formula & symmetry & system & method & remark & result & experimental value \\
\hline
Rb(H2SeO3)(HSeO3) & P212121 & - & rVV10 & - & formation energy -1.11 eV per atom & - \\
tetragonal PtS & - & - & PBE0 & - & computed least direct gap 2.54 eV & optical gap 0.8 eV (300 K, direct) \\
Heusler Mn2VGa & Fm-3m & - & HSE06 hybrid DFT & - & lattice constant a 6.224 Å & a = 5.905 Å (polycrystal, X-ray diffraction) \\
ThCr2Si2-type BaPd$_2$As$_2$ & - & - & rVV10 & - & volume 22.3 Å³ per atom & - \\
LaCu2 & P6/mmm & - & r2SCAN0 & - & volume 21.0 Å³ per atom & volume 20.76 Å³/atom (diffraction) \\
Re$_2$Al & #139 & - & revPBE+D3 & - & lattice constant a 2.967 Å; lattice constant c 9.496 Å & a = 2.98, c = 9.58 Å (powder) \\
scheelite-type CaMoO$_4$ & - & structure from r2SCAN relaxation & an optimally tuned hybrid with spin-orbit coupling & - & computed band gap 5.61 eV & band gap 4.76 eV (single crystal, optical absorption edge) \\
chalcopyrite ZnSnP2 & I-42d & - & r2SCAN+D4 & without LO-TO splitting & highest zone-center phonon frequency 361 cm⁻¹ & - \\